Computed values

Cd6S5Se (Cm), biaxial ε∥ = +2%, (001) plane; MACE-MPA-0 (machine-learned potential); atomic volume: 27.3 Å³/atom
FeAl2F9 (P-3m1), +2% biaxial strain in the (0001) plane; PET-OMat-S (machine-learned potential); atomic volume: 13.2 Å³/atom
Ir7Pt (Cmmm), biaxial ε∥ = +1.2%, (010) plane; DFT-r2SCAN; atomic volume: 14.6 Å³/atom
NbC (P63/mmc); PET-OMAD-S (machine-learned potential); atomic volume: 12.9 Å³/atom [measured: NbC (Fm-3m): volume = 11.16 Å³/atom (diffraction)]
PbMgSSe (Pmm2); DFT (LDA); atomic volume: 29.0 Å³/atom
Cu2GaAlO4 (Pc); PBE+D4; atomic volume: 11.5 Å³/atom
Ni2AgTe4 (Fd-3m); DFT-PBEsol; atomic volume: 23.4 Å³/atom
LiAlO2 (R-3m); DFT-PBE; atomic volume: 10.0 Å³/atom [measured: LiAlO2 (P41212): volume = 10.43 Å³/atom (345 K, diffraction)]
mixed-valence perovskite CsAuCl3; DFT-r2SCAN; atomic volume: 30.4 Å³/atom [measured: volume = 30.49 Å³/atom (diffraction)]
Ga5Sb4As (R3m); PET-OMat-S (machine-learned potential); atomic volume: 28.8 Å³/atom
ZrTi3Nb2N6 (P4/mmm); DFT-PBEsol; atomic volume: 10.2 Å³/atom
MgCd4ZnS6 (P3m1), biaxial ε∥ = +2.4%, (10-10) plane; DFT-PBEsol; atomic volume: 24.0 Å³/atom